Computed values

According to r2SCAN, Sn2Ti6P (P-62m, #189) has a computed electronic band gap of 0.00 eV.
At the HSE06 level, Pd2CuNaF8 (P-1, #2) shows a computed electronic band gap of 1.00 eV.
At the HSE06 level, Cu2Na3RbP2 (Pm, #6) shows a computed electronic band gap of 1.20 eV.
According to HSE06, RuCaO4F (C2/m, #12) has a computed electronic band gap of 1.62 eV.
At the r2SCAN level, Na3ReO6H2 (P21/m, #11) shows a computed electronic band gap of 3.20 eV.
At the HSE06 level, defect chalcopyrite Ga2CdTe4 (I-4, #82) shows a computed electronic band gap of 2.02 eV.
At the GW (G0W0@r2SCAN) level, AgHg2AlTe4 (I-42m) shows a computed electronic band gap of 1.00 eV.
According to HSE06, NpCoF6 (C2/m, #12) has a computed electronic band gap of 3.73 eV.
At the HSE06 level, AgLa3SiSe7 (P63, #173) shows a computed electronic band gap of 2.36 eV.
At the HSE06 level, SmN (Fm-3m, #225) (remark: 4f levels left out) shows a computed electronic band gap of 0.66 eV. In the lab, SmN (Fm-3m) shows an optical gap of 1.3 eV (give or take 0.1, at an unstated temperature, by optical reflection and transmission, on a polycrystalline film).
According to HSE06, GaAgCs2F6 (Fm-3m, #225) has a computed electronic band gap of 4.88 eV.
According to HSE06, ScAuBaTe3 (Pnma, #62) has a computed electronic band gap of 0.87 eV.